[GFN1-xTB (tight binding)] SiSn [Fm-3m]: average volume per atom = 19.6 Å³/atom
[PET-OMat-S (machine-learned potential)] orthorhombic In2AlN2Sb [Imm2, no. 44]: E_f = -0.02 eV per atom
[DFT (PBEsol)] hcp iron: cell parameter a = 2.428 angstrom, c = 3.840 angstrom, crystal density = 9.462 g cm⁻³, average distance from each atom to its closest neighbor = 2.377 angstrom [observed: Fe (Im-3m): density 7870 kg/m³ (at STP)]
[PET-MAD-S 1.6 (machine-learned potential)] tetragonal Cs2AgScCl6 [P4/mmm, no. 123]: lowest Γ-point phonon frequency excluding acoustic modes (imaginary reported as negative) = 37.39 1/cm
[DFT (PBE)] δ-Al3Ni2 [P-3m1], -0.8% uniaxial strain along [0001]: average volume per atom = 13.8 Å³/atom
[r2SCAN meta-GGA] monoclinic Sr2Pd2In [C2/c, no. 15], under biaxial strain of +4.5% in the (100) plane: average volume per atom = 27.0 Å³/atom [observed: unstrained Sr2Pd2In (C2/c): volume 25.54 Å³/atom (diffraction)]
[optB88-vdW] monoclinic hafnium oxide [P2_1/c, no. 14]: average volume per atom = 11.4 Å³/atom [observed: volume 11.53 Å³/atom (diffraction)]
[PET-OMat-S (machine-learned potential)] trigonal TaNbCN [P3m1, no. 156]: C44 = 152.7 GPa
[DFT (PBE)] orthorhombic CoFe [Cmmm, no. 65], under biaxial strain of -2% in the (001) plane: electronic density of states near the Fermi level (within about 0.2 eV) = 0.873 states/eV per atom, spin polarization near the Fermi level = -61.96 %, maximum spin magnetic moment on a single atom = 2.579 μ_B, strain-induced change in total energy = 11.53 meV per atom, mean biaxial stress (tension positive) = -8.335 GPa [observed: unstrained Fe0.5Co0.5 (alloy): ordered moment 2.9 μB (for Fe, neutron diffraction)]
[DFT (PBEsol)] CoPdZnIn [F-43m], at 4 GPa: average vF = 3.482 10⁵ m/s, spin polarization near the Fermi level = -50.86 %, maximum spin magnetic moment on a single atom = 0.982 μ_B
[DFT (PBEsol)] trigonal AuNiPdSn [P3m1, no. 156], under biaxial strain of -1.2% in the (11-20) plane: average volume per atom = 17.6 Å³/atom
[DFT (PBEsol)] Ge [Ia-3], -1.5% biaxial strain in the (110) plane: electronic density of states near the Fermi level (within about 0.2 eV) = 0.204 states/eV per atom, strain-induced change in total energy = 4.091 meV per atom, mean biaxial stress (tension positive) = -2.021 GPa
[revPBE+D3(BJ)] monoclinic InGa2AlO6 [Cm, no. 8], under biaxial strain of -1% in the (010) plane: theoretical energy band gap = 2.24 eV
[DFT (PBEsol)] monoclinic Sc2BiFeO6 [Cm, no. 8], under biaxial strain of +1% in the (001) plane: cell parameter a = 8.493 angstrom, unit-cell edge length b = 6.061 angstrom, c = 6.703 angstrom, crystal density = 4.338 g cm⁻³, average distance from each atom to its closest neighbor = 1.939 angstrom, shortest Sc–neighbor distance in the first coordination shell = 1.951 angstrom
[DFT (PBE)] tetragonal CoNiB2 [P4/mmm, no. 123]: electronic density of states near the Fermi level (within about 0.2 eV) = 0.491 states/eV per atom, average vF = 3.361 10⁵ m/s
[r2SCAN meta-GGA] CuPt-ordered In2AsSb (remark: doubtful): electronic density of states near the Fermi level (within about 0.2 eV) = 0.015 states/eV per atom
[r2SCAN meta-GGA] WZ indium arsenide, under biaxial strain of -0.5% in the (0001) plane: strain-induced change in total energy = 0.608 meV per atom, mean biaxial stress (tension positive) = -0.636 GPa
[DFT (PBE)] tetragonal Ca2TiSiO6 [P4/mmm, no. 123], P4/mmm site ordering, fraction of unlike pairs = 67%: average volume per atom = 10.5 Å³/atom [observed: Ca2TiSiO6 (Fm-3m): volume 10.17 Å³/atom (diffraction)]
[DFT (PBE)] Ga2AsSb [P3m1], +2% biaxial strain in the (0001) plane: strain-induced change in total energy = 7.699 meV per atom, mean biaxial stress (tension positive) = 2.228 GPa
[DFT (PBEsol)] tetragonal TiWN2 [P4/mmm, no. 123]: average volume per atom = 9.6 Å³/atom
[HSEsol] Ge2SSe, 2D form: theoretical lowest direct bandgap = 1.475 eV
[DFT (PBEsol)] trigonal Mg5ZnO6 [P31m, no. 157], at 10 GPa: cell parameter a = 5.910 angstrom, c = 4.132 angstrom, crystal density = 3.759 g cm⁻³, average distance from each atom to its closest neighbor = 1.966 angstrom, shortest Zn–neighbor distance in the first coordination shell = 1.989 angstrom, longest Zn–neighbour distance in the first coordination sphere = 2.066 angstrom
[DFT (PBE)] tetragonal Cs2HBr [P4/mmm, no. 123]: theoretical lowest direct bandgap = 3.313 eV
[DFT (PBE)] orthorhombic SnPb3Se4 [Cmmm, no. 65], under biaxial strain of -0.75% in the (001) plane: average volume per atom = 29.1 Å³/atom
[SevenNet-l3i5 (machine-learned potential)] Rb3CsCl3I [Pm-3m], +1% uniaxial strain along [110]: average volume per atom = 43.7 Å³/atom
[MACE-MPA-0+D3(BJ) (machine-learned potential)] monoclinic La2TaNbO8 [P2, no. 3]: G_Hill = 57.76 GPa, VRH-averaged elastic modulus E = 152.2 GPa, ν (Hill average) = 0.317, longitudinal sound velocity vl (polycrystalline) = 5.630 km s⁻¹, S-wave velocity of the polycrystalline material = 2.912 km s⁻¹, Debye temperature from elastic constants = 404.6 K
[DFT (PBEsol)] orthorhombic HfNb3O8 [C222, no. 21]: average volume per atom = 12.2 Å³/atom
[DFT (PBE)] SnSSe, 2D form: electron affinity (EA) = 5.24 eV
[DFT (PBE)] orthorhombic TaNbO5 [Cmcm, no. 63]: average volume per atom = 19.2 Å³/atom
[DFT (PBEsol)] GeBi2S2Te2, 2D form, uniaxial strain of +0.8% in the sheet plane, transverse to the shortest primitive vector (remark: doubtful): electron affinity (EA) = 4.87 eV
[DFT (PBE)] monoclinic Cd3In2SnO8 [Cm, no. 8]: E_f = -1.28 eV per atom
[MACE-MPA-0+D3(BJ) (machine-learned potential)] rutile SnO2 [P42/mnm], at 8 GPa: average volume per atom = 11.9 Å³/atom [observed: SnO2 (P42/mnm) at ambient pressure: volume 11.92 Å³/atom (diffraction)]